Simulation summary

We ran PBEsol on SrEuMg₄Sb₄ (P2/m) (remark: without LO-TO splitting) and found that its highest Γ-point phonon frequency is 259 cm-1.
We ran PBEsol on Al2AsP (R3m) (remark: without LO-TO splitting) and found that its highest Γ-point phonon frequency is 418 cm-1.
We ran PET-OMAD-S (machine-learned potential) on MgLi₆Zn (P4/mmm) (remark: without LO-TO splitting) and found that its highest Γ-point phonon frequency is 377 cm-1.
We ran AM05 on Zr2TiNbN4 (Pmmm) (remark: without LO-TO splitting) and found that its highest Γ-point phonon frequency is 588 cm-1.
We ran MACE-MPA-0 (machine-learned potential) on MnFePdNi₅ (P4/mmm) (remark: without LO-TO splitting) and found that its highest Γ-point phonon frequency is 258 cm-1.
Experiment gives Sn (alpha (diamond cubic), Fd-3m) a highest zone-centre phonon of 196.7 cm⁻¹ (film, 300 K, Raman mapping). When α-Sn (uniaxial [001] strain of +1.6%, laterally clamped) is calculated with GFN1-xTB (tight binding) (remark: without LO-TO splitting), the highest Γ-point phonon frequency is 212 cm-1.
We ran PBE on MgSnO₃ (R3c) (remark: doubtful: the cell isn't fully relaxed; without LO-TO splitting) and found that its highest Γ-point phonon frequency is 613 cm-1.
When SnSi₃CGe₃ (Pmm2) is calculated with PET-OMAD-S (machine-learned potential) (remark: without LO-TO splitting), the highest Γ-point phonon frequency is 631 cm-1.
When rock-salt VN (Fm3̄m) is calculated with GFN1-xTB (tight binding) (remark: without LO-TO splitting), the highest Γ-point phonon frequency is 351 cm-1.
When Sr₂AsF (P4/mmm) is calculated with SevenNet-l3i5 (machine-learned potential) (remark: without LO-TO splitting), the highest Γ-point phonon frequency is 212 cm-1.
We ran r2SCAN on SnBr2 (P42/mnm) (remark: without LO-TO splitting) and found that its highest Γ-point phonon frequency is 146 cm-1.
When NaLiTa₂O₆ (Pmm2) is calculated with PBEsol (remark: without LO-TO splitting), the highest Γ-point phonon frequency is 890 cm-1.
When In2O3 (R-3c) is measured, the highest zone-centre phonon is 590.3 cm⁻¹ (powder, room-temperature Raman scattering). We ran PBEsol on rh-In₂O₃ (remark: without LO-TO splitting) and found that its highest Γ-point phonon frequency is 589 cm-1.
We ran MACE-MPA-0 (machine-learned potential) on TaSbS₅ (I4mm) (remark: without LO-TO splitting) and found that its highest Γ-point phonon frequency is 443 cm-1.
We ran SevenNet-0 (machine-learned potential) on Li₂VScO₄ (P2/m) (remark: without LO-TO splitting) and found that its highest Γ-point phonon frequency is 522 cm-1.
When HfO2 (P21/c) is measured, the highest zone-centre phonon is 773 cm⁻¹ (Raman scattering). When rutile HfO₂ is calculated with WC (remark: without LO-TO splitting), the highest Γ-point phonon frequency is 804 cm-1.
We ran PBE on NbCu (P6̄m2) (remark: without LO-TO splitting) and found that its highest Γ-point phonon frequency is 227 cm-1.
We ran PBEsol on YInN₂ (P4/mmm) (remark: without LO-TO splitting) and found that its highest Γ-point phonon frequency is 463 cm-1.
We ran PBEsol on AuCu3-type LaPd₃ (-1% biaxial strain parallel to (001)) (remark: without LO-TO splitting) and found that its highest Γ-point phonon frequency is 166 cm-1.
When CuSiP₂ (I4̄2d) is calculated with PET-OMat-S (machine-learned potential) (remark: without LO-TO splitting), the highest Γ-point phonon frequency is 447 cm-1.
When Cd₂Bi (P6₃/mmc) is calculated with PET-OMAD-S (machine-learned potential) (remark: without LO-TO splitting), the highest Γ-point phonon frequency is 115 cm-1.
When TaNb₂P₃ (P3̄m1) is calculated with PET-OMAD-S (machine-learned potential) (remark: without LO-TO splitting), the highest Γ-point phonon frequency is 377 cm-1.
When B2 MgTl (Pm-3m) (+1.5% biaxial strain in the (001) plane) is calculated with AM05 (remark: without LO-TO splitting), the highest Γ-point phonon frequency is 151 cm-1.
When Mo₃Si₅C₈ (P3m1) is calculated with PET-MAD-S 1.6 (machine-learned potential) (remark: without LO-TO splitting), the highest Γ-point phonon frequency is 839 cm-1.
We ran PBEsol on a nanosheet of MgH₂O₂ (remark: without LO-TO splitting) and found that its highest Γ-point phonon frequency is 3837 cm-1.
We ran LDA on WRu (Cmmm) (cell parameters taken from WMo) (remark: without LO-TO splitting) and found that its highest Γ-point phonon frequency is 178 cm-1.
Experiment gives unstrained MgTiO3 (R-3) a highest zone-centre phonon of 714 cm⁻¹ (powder, 293 K, Raman spectroscopy). When MgTiO3 (P4mm) (on the lattice of MgHfO3) is calculated with LDA (remark: without LO-TO splitting), the highest Γ-point phonon frequency is 808 cm-1.
We ran PET-OMat-S (machine-learned potential) on CoCu2Ga (P4mm) (remark: without LO-TO splitting) and found that its highest Γ-point phonon frequency is 239 cm-1.
We ran vdW-DF2 on MgZn₃Se₄ (Cm) (remark: without LO-TO splitting) and found that its highest Γ-point phonon frequency is 294 cm-1.
In the lab, CuInSe2 (I-42d) at ambient pressure shows a highest zone-centre phonon of 212 cm⁻¹ (unpolarised far-infrared reflectivity). We ran PET-MAD-S 1.6 (machine-learned potential) on CuInSe₂ (P4̄m2) (at a pressure of 2 GPa) (remark: without LO-TO splitting) and found that its highest Γ-point phonon frequency is 214 cm-1.
In experiments on ZnTe (zinc blende, F-43m), the highest zone-centre phonon is 177 cm⁻¹ (single crystal, 300 K, off-resonance Raman). We ran Stillinger-Weber (force field) on ZnTe (P6₄22) (remark: doubtful: it relaxed to a cell whose proportions differ from the given one's by over 8%; without LO-TO splitting) and found that its highest Γ-point phonon frequency is 237 cm-1.
We ran LDA on SrCaTi2O6 (I-42m) (remark: without LO-TO splitting) and found that its highest Γ-point phonon frequency is 838 cm-1.